Computed values

compound & symmetry & case & theory & remark & result & expt. \\
\hline
wurtzite MgSe & P63mc & - & SevenNet-0 (machine-learned potential) & - & lowest zone-centre optic mode frequency (negative when imaginary) 64.97 1/cm & - \\
lead cadmium sulfide (Pb₂CdS₃) & P3̄m1 & - & LDA & - & atomic volume 23.2 Å^3/atom & - \\
lithium gallium iron sulfide (Li₃Ga₂FeS₆) & - & freestanding sheet & PBE & not the ground state & electron affinity χ 6.01 eV & - \\
titanium iridium platinum silicide (Ti₂IrPtSi₄) & Pm & ε_biax = +3% in the (100) plane & SCAN & - & atomic volume 14.5 Å^3/atom & - \\
chromium tantalum nitride (CrTaN₂) & P4/mmm & - & SevenNet-0 (machine-learned potential) & - & lowest zone-centre optic mode frequency (negative when imaginary) 46.61 1/cm & - \\
magnesium mercury sulfide (MgHgS₂) & P4̄m2 & ε_biax = -3.6% in the (001) plane & PBEsol & doubtful & total (electronic + ionic) dielectric constant 12.9 & - \\
PbSiCSn & Pmm2 & - & PET-OMAD-S (machine-learned potential) & - & atomic volume 22.0 Å^3/atom & - \\
Sn₂S₂TeSe & P3m1 & - & optB88-vdW & - & formation energy -0.29 eV atom⁻¹ & - \\
LiPbTiH6 & F-43m & - & PET-OMat-S (machine-learned potential) & without LO-TO splitting & highest optical phonon frequency at Γ 1562 1/cm & - \\
B11 TiCu & - & P = 1.5 GPa & PBE & - & atomic volume 14.3 Å^3/atom & TiCu (P4/nmm) at ambient pressure: volume = 14.22 Å³/atom (diffraction) \\
cobalt chloride & - & freestanding sheet, biaxially strained in plane by +1.2% & LDA & without LO-TO splitting & highest optical phonon frequency at Γ 273 1/cm & - \\
sodium gold phosphide (Na₂AuP) & Cmcm & +1% axial strain along [001] at fixed cross-section & PBE & - & nearest-neighbor distance averaged over all atoms 2.670 Å; shortest bond length from P to its first coordination sphere 2.409 Å; maximum first-shell bond length around phosphorus 2.409 Å & - \\